First-principles data

At the HSE06+D3 level, GaZrPd₂ (space group Fm-3m) shows a cell length a of 6.308 angstrom. When GaZrPd2 (Fm-3m) is measured, a = 6.375 Å (polycrystal, powder XRD).
At the revPBE+D3 level, NaGe₃P₃ (space group Pmc2₁) shows an atomic volume of 21.1 Å³ per atom. Experiment gives it a volume of 22.51 Å³/atom (93 K, diffraction).